crystal & space group & system & method & remark & result & experiment \\
\hline
BeS & No. 136 & +1% uniaxial strain along [001], other dimensions held & r2SCAN & - & mean distance to the nearest neighbour 2.100 Å; shortest distance from Be to its first shell of neighbours 2.100 Å; longest distance from Be to its first shell of neighbours 2.138 Å & - \\
Al4TiSnO10 & No. 38 & - & PBEsol & - & shear modulus (Hill average) 89.72 GPa; Young's modulus (Hill average) 231.7 GPa; Poisson's ratio (Hill average) 0.291; longitudinal speed of sound in a polycrystal 8.459 km/s; transverse speed of sound in a polycrystal 4.590 km/s & - \\
AgIr7 & P4/mmm & -1.5% biaxial strain in the (110) plane & HSE06 & without LO-TO splitting & highest zone-center phonon frequency 224 cm-1 & - \\
ZnPbSn2P3Sb & No. 1 & +0.5% biaxial strain in the (100) plane & r2SCAN & without LO-TO splitting & highest zone-center phonon frequency 331 cm-1 & - \\
BaSe3 & P-421m & at 0.5 GPa & mTASK & - & calculated band gap 2.04 eV & BaSe3 (P-421m) at ambient pressure: band gap = 1.6 eV (powder, optical absorption edge) \\
Ga4AlN4P & R3m & - & PET-OMAD-S (machine-learned potential) & without LO-TO splitting & highest zone-center phonon frequency 671 cm-1 & - \\
RuRhSn4 & No. 97 & - & HSE06 & - & highest zone-centre vibration of the computed cell 241.3 cm⁻¹ & - \\
MgLa2 & No. 139 & - & PBEsol & - & phonon-limited resistivity at 300 K 64.8 μΩ cm & - \\
LaPt3Al2 & P6/mmm & - & r²SCAN+SOC & - & density of states within about 0.2 eV of the Fermi level 0.308 states/eV per atom & - \\
1T-HfSe2 & - & +1.5% shear strain between [1-100] and [0001] & optB86b-vdW & without LO-TO splitting & highest zone-center phonon frequency 216 cm-1 & - \\
Ga2PBi & No. 156 & - & MS-PBEl & - & density of states within about 0.2 eV of the Fermi level 0.146 states/eV per atom & - \\
LaAgOSe & P4/nmm & -1% uniaxial strain along [001] & vdW-DF2 & - & energy relative to the unstrained cell 0.401 meV/atom; uniaxial stress, positive in tension -0.541 GPa & - \\